First-principles data

PET-OMat-S (machine-learned potential) run on Ba4Sr3CaBi4 [I-42m, #121] finished: bulk modulus = 21 GPa
r2SCAN run on V2SnO6 [P-31m, #162], Sn(i) (q = 0) defect, periodic cell with 27 atoms finished: largest shift of a host atom = 0.386 Å
PBEsol+SOC run on IrCo2Pt [P4/nmm] finished: net moment = 0.83 μB per atom
SG4 run on V2WFe [Fm-3m, #225] finished: density of states within about 0.2 eV of the Fermi level = 0.605 states/eV per atom, mean Fermi velocity = 2.520 10⁵ m/s, shear modulus (Hill average) = 120.1 GPa, Young's modulus (Hill average) = 311.4 GPa, elastic constant C11 = 466.2 GPa, elastic constant C12 = 149.1 GPa
PBEsol run on HfRhAs [P-62m], (10-10) surface, 11.4 Å film finished: work function = 3.75 eV
PET-OMat-S (machine-learned potential) run on AcLaS4 [Cm, #8] (remark: without LO-TO splitting) finished: top optical phonon = 397 cm⁻¹
HSE12s run on LaAu5Ga2Sn [P4/mmm, #123], Cu(Ga) defect, 1 out of 8 finished: density of states within about 0.4 eV of the Fermi level = 0.343 states/eV per atom
OFR2 run on Ti2Ru3RhAl2 [Pmm2, #25], W(Ru) defect (next to 2 Al, 2 Rh, 4 Ru and 6 Ti), 1 out of 12 finished: density of states within about 0.4 eV of the Fermi level = 0.512 states/eV per atom
PET-OMat-S (machine-learned potential) run on Zr6RuTe2 [P-62m, #189] finished: shear modulus (Hill average) = 37.71 GPa, Young's modulus (Hill average) = 100.9 GPa, elastic constant C11 = 147.9 GPa, elastic constant C12 = 71.74 GPa, elastic constant C13 = 90.98 GPa, elastic constant C33 = 127.8 GPa
r2SCAN run on NbB3 [C2/c], Ta substituting for Nb, 8.33% Ta finished: lattice constant a = 5.346 Å, lattice constant b = 3.078 Å, lattice constant c = 16.83 Å, mean distance from the doped site to its 12 nearest neighbours = 2.443 Å, change in volume per atom = -0.092 %
r2SCAN+D3(BJ) run on α-titanium trichloride [R-3, #148] (remark: doubtful: the run may have ended in a false, metastable or unconverged electronic or spin state) finished: lattice constant a = 5.968 Å, lattice constant c = 17.45 Å, density = 2.855 g/cm³, mean distance to the nearest neighbour = 2.410 Å, mean spacing of the layers = 5.816 Å [observed: a = 6.122, c = 17.52 Å (α), density 2.66 g/cm³ (α, 293 K, pycnometry)]
optB88-vdW run on Mg2C3 (magnesium sesquicarbide) [P21/c, #14], Cl(C) defect (2-fold site), 1 out of 18 finished: net spin moment of the cell = 1 μB, largest spin moment on one atom = 0.247 μB
rev-vdW-DF2 run on (110) YAg8 surface [I4/mmm, #139], film 12.4 angstroms in thickness finished: work function = 4.35 eV
LDA run on Ni3CuAl6 [P3m1, #156], Ga(Al) defect (site 1 of 6), 16.7% Ga-doped finished: density of states within about 0.4 eV of the Fermi level = 0.221 states/eV per atom
PBEsol run on NiAuTe4 [P2/m, #10] finished: density of states within about 0.4 eV of the Fermi level = 0.565 states/eV per atom
SevenNet-l3i5 (machine-learned potential) run on Sb3Se4 [R-3m, #166], Br(Se) defect (3-fold site), 1 out of 16 (remark: doubtful: it includes the strain energy of another functional's geometry) finished: substitution energy = 0.10 eV
r2SCAN run on (100) ScRhCoSi2 surface [I-4m2, #119], film 7.7 angstroms in thickness finished: surface energy = 2.26 J/m²
EAM (force field) run on (110) AgCu3 surface [P4/mmm, #123], film 7.6 angstroms in thickness finished: surface energy = 1.18 J/m²
r2SCAN+rVV10 run on TeSO4 [Cc, #9], F(O) defect (site 2 of 4), 1 out of 16 finished: net spin moment of the cell = 1 μB, largest spin moment on one atom = 0.186 μB
PBEsol run on HgZn5Se3Te3 [P3m1, #156], Se(Zn) (q = 0) defect (site 3 of 5), 36-atom cell, chemical potentials of the pure elements finished: defect formation energy = 2.31 eV
r2SCAN run on (001) Y2ZrSb3 surface [I4/mmm, #139], film 9.0 angstroms in thickness finished: work function = 3.46 eV
HSE06 run on IrIn3 [Pnma], (010) surface, 8.3 Å film finished: calculated band gap = 0.00 eV [observed: bulk IrIn3 (P42/mnm): band gap 0 eV (metallic, no gap)]
PBEsol run on SnPbHgO2Cl2 [Cm, #8] finished: transverse speed of sound in a polycrystal = 1.411 km/s, elastic Debye temperature = 169.5 K
PET-OMat-S (machine-learned potential) run on (11-20) Ag5Al surface [P-3m1, #164], film 8.7 angstroms in thickness finished: surface energy = 0.84 J/m²